In4SeS3 (Cm), +1% biaxial strain in the (100) plane
functional: HSE06+D3(BJ)
lowest Γ-point phonon frequency excluding acoustic modes (imaginary reported as negative): 47.04 cm-1

Mo4CoP (I422)
functional: optB88-vdW
average volume per atom: 14.1 Å³ per atom

In2GaP2As (I-4m2), (001) in-plane biaxial strain of +3%, no out-of-plane cell relaxation
functional: r2SCAN meta-GGA
strain energy: 19.68 meV per atom
average in-plane normal stress (+ tensile, − compressive): 4.048 GPa

MgLi2SnTe4 (I-4), pressure: 1 GPa
functional: PET-OMAD-S (machine-learned potential)
lowest Γ-point phonon frequency excluding acoustic modes (imaginary reported as negative): 33.85 cm-1

AuB3 (P-6m2), with the lattice vectors of IrB3
functional: r2SCAN meta-GGA
average DOS within approximately ±0.2 eV of the Fermi level: 0.053 states/eV per atom
ħω_p (directional average): 4.277 eV
free-carrier plasma energy in the ab plane: 4.081 eV
Drude ħω_p (c-axis component): 4.646 eV
directionally averaged resistivity–mean free path product: 29.33 10⁻¹⁶ Ω m²
bulk resistivity × MFP, basal plane: 32.38 10⁻¹⁶ Ω m²

CaYZn (I4mm)
functional: HSE06 hybrid DFT
remark: without LO-TO splitting
highest optical phonon frequency at Γ: 170 cm-1

hexagonal GeSb4Te7 (P-3m1), ε_[11-20] = -0.75%, uniaxial
functional: r2SCAN+rVV10
lowest Γ-point phonon frequency excluding acoustic modes (imaginary reported as negative): 10.82 cm-1

1T-HfSe2 (P-3m1), +1% uniaxial strain along [0001]
functional: PET-OMat-S+D3(BJ) (machine-learned potential)
strain energy: 0.328 meV per atom
uniaxial stress (+ tensile, − compressive): 0.428 GPa

LaY4Au (P4/mmm)
functional: DFT (PBEsol)
remark: without LO-TO splitting
highest optical phonon frequency at Γ: 148 cm-1

Au3Ag (Cmmm)
functional: DFT (PBEsol)
average volume per atom: 16.9 Å³ per atom

VB2 (R-3m)
functional: HSE12s+SOC
average volume per atom: 8.1 Å³ per atom
experimental value: VB2 (P6/mmm): volume 7.82 Å³/atom (diffraction)

Ru3Al5 (Cmm2)
functional: SOGGA
average volume per atom: 13.8 Å³ per atom

ordered Cd0.25Hg0.75O (Pm), (010) in-plane biaxial strain of +1%
functional: r2SCAN+D3(BJ)
strain energy: 1.433 meV per atom
average in-plane normal stress (+ tensile, − compressive): 1.454 GPa

TiIr7 (Fm-3m), (001) in-plane biaxial strain of -2%
functional: r2SCAN meta-GGA
average DOS within approximately ±0.2 eV of the Fermi level: 0.563 states/eV per atom
strain energy: 23.83 meV per atom
average in-plane normal stress (+ tensile, − compressive): -13.93 GPa

ordered W0.5Mo0.5 (C2/m), with the lattice vectors of TaMo
functional: HSE06 hybrid DFT
calculated band-gap energy: 0.00 eV

Ca5SeS3Te (Cm)
functional: r2SCAN meta-GGA
remark: without LO-TO splitting
highest optical phonon frequency at Γ: 262 cm-1

NbCrN (P4/nmm)
functional: HSE06 hybrid DFT
remark: without LO-TO splitting
highest optical phonon frequency at Γ: 595 cm-1

Pt9MgAl2 (P-3m1)
functional: PET-OMat-S (machine-learned potential)
remark: without LO-TO splitting
highest optical phonon frequency at Γ: 281 cm-1

In4Al2N3Sb3 (P3m1)
functional: HISS
average DOS within approximately ±0.4 eV of the Fermi level: 0.127 states/eV per atom

Ca2MgTe3 (P-3m1)
functional: r2SCAN meta-GGA
lowest Γ-point phonon frequency excluding acoustic modes (imaginary reported as negative): 64.84 cm-1
average ε∞: 6.352
directionally averaged long-wavelength refractive index: 2.520
refractive index difference ne − no: 0.006

CaCoAgGe2 (F222)
functional: optB86b-vdW
average DOS within approximately ±0.4 eV of the Fermi level: 0.683 states/eV per atom
spin polarization near EF: -21.22 %
maximum local spin moment: 0.852 Bohr magnetons

La2TiNbGe2 (P-4m2)
functional: HISS
average volume per atom: 24.1 Å³ per atom

RuRhPt2Al4 (P4mm)
functional: DFT (PBEsol)
bulk modulus K: 210 GPa

KAsF4 (C2), (001) in-plane biaxial strain of -0.75%
functional: PET-MAD-S 1.6 (machine-learned potential)
average volume per atom: 16.9 Å³ per atom

Ba2HfS2Se2 (I4/mmm), (001) in-plane biaxial strain of +2.4%
functional: HSE06 hybrid DFT
calculated lowest direct bandgap: 1.554 eV
strain energy: 13.20 meV per atom
average in-plane normal stress (+ tensile, − compressive): 2.885 GPa

TiSnSe4 (P222_1)
functional: r2SCAN meta-GGA
average electron effective mass: 0.60 m_e

CuHg2GaS4 (I-42m)
functional: DFT (PBEsol)
lowest Γ-point phonon frequency excluding acoustic modes (imaginary reported as negative): 43.13 cm-1

L12 VPt3, ε_[111] = +1%, uniaxial
functional: DFT (PBEsol)
average DOS within approximately ±0.2 eV of the Fermi level: 1.077 states/eV per atom
spin polarization near EF: 74.05 %
maximum local spin moment: 1.433 Bohr magnetons
strain energy: 1.743 meV per atom
uniaxial stress (+ tensile, − compressive): 3.794 GPa
experimental value: unstrained VPt3 (phase not stated): ordered moment 1 μB (for V, 1.7 K, atomically ordered)

TiSi5C6 (R3)
functional: r2SCAN meta-GGA
remark: without LO-TO splitting
highest optical phonon frequency at Γ: 837 cm-1

Ni3In (Pm-3m), -2.4% uniaxial strain along [001]
functional: r2SCAN+SOC
magnetic moment: 0.23 μ_B/atom

BaN6 (Fddd)
functional: r2SCAN meta-GGA
average volume per atom: 17.2 Å³ per atom

Ba2SeS2 (C2/m)
functional: RPA@r2SCAN
remark: doubtful: it includes the strain energy of another functional's geometry
ΔHf: -1.95 eV atom⁻¹